DFT results

## Sb3AsS6 (R3m, rhombohedral)
G0W0@r²SCAN results
calculated G0W0 band gap: 0.63 eV

## wurtzite gallium phosphide (P6_3mc, hexagonal)
G0W0@r²SCAN results
calculated G0W0 band gap: 2.37 eV
measured: GaP (P63mc): band gap = 2.19 eV (nanostructure, film, 10 K, photoluminescence excitation)

## KScS2 (R-3m, rhombohedral)
G0W0@r²SCAN results
calculated G0W0 band gap: 3.51 eV

## Ag2SnTe2Se (Cmc2_1, orthorhombic)
G0W0@r²SCAN results
calculated G0W0 band gap: 0.37 eV

## Ca3TiO5 (I4/mcm, tetragonal)
G0W0@r²SCAN results
calculated G0W0 band gap: 5.35 eV

## Sr6CaHf(BO3)6 (R-3, rhombohedral)
G0W0@r²SCAN results
calculated G0W0 band gap: 7.69 eV

## CdCN2 (R-3m)
G0W0@r²SCAN results
calculated G0W0 band gap: 4.22 eV

## K4ThO4 (C2/m)
G0W0@r²SCAN results
calculated G0W0 band gap: 3.31 eV

## InSiS3 (P-31m, trigonal)
G0W0@r²SCAN results
calculated G0W0 band gap: 2.42 eV

## CdBeS2 (I-42d, tetragonal)
G0W0@r²SCAN results
calculated G0W0 band gap: 4.00 eV

## MgCd2ZnTe4 (I-4, tetragonal)
G0W0@r²SCAN results
calculated G0W0 band gap: 2.51 eV

## PbFCl-type lanthanum fluorosulfide
G0W0@r²SCAN results
calculated G0W0 band gap: 3.03 eV
measured: band gap = 2.8 eV (optical absorption edge)

## orthorhombic calcium zirconate
G0W0@r²SCAN results
calculated G0W0 band gap: 6.30 eV

## WZ gallium arsenide
G0W0@r²SCAN results
calculated G0W0 band gap: 1.55 eV
measured: GaAs (F-43m): band gap = 1.42 eV (298 K, direct)

## LaZrSbO6 (P312, trigonal)
G0W0@r²SCAN results
calculated G0W0 band gap: 5.76 eV

## Mg2Al2S5 (P-3m1)
G0W0@r²SCAN results
calculated G0W0 band gap: 3.84 eV

## β-dicalcium silicate
G0W0@r²SCAN results
calculated G0W0 band gap: 7.95 eV

## Li2C2O2N8·4H2O (P-1)
G0W0@r²SCAN results
calculated G0W0 band gap: 5.92 eV

## ordered Mg0.5Hg0.5Te (R3m, rhombohedral)
G0W0@r²SCAN results
calculated G0W0 band gap: 1.19 eV

## pyrochlore La2Hf2O7 (Fd-3m)
G0W0@r²SCAN results
calculated G0W0 band gap: 6.48 eV
measured: La2Hf2O7 (Fd-3m): band gap = 5.6 eV (film, photoconductivity)

## aluminum tantalate (C2/m, monoclinic)
G0W0@r²SCAN results
calculated G0W0 band gap: 6.76 eV

## Ca2Mg(CO3)3 (P31c)
G0W0@r²SCAN results
calculated G0W0 band gap: 8.54 eV

## Pb3GeO5 (P2_1, monoclinic)
G0W0@r²SCAN results
calculated G0W0 band gap: 3.81 eV

## shannonite dilead oxycarbonate
G0W0@r²SCAN results
calculated G0W0 band gap: 5.11 eV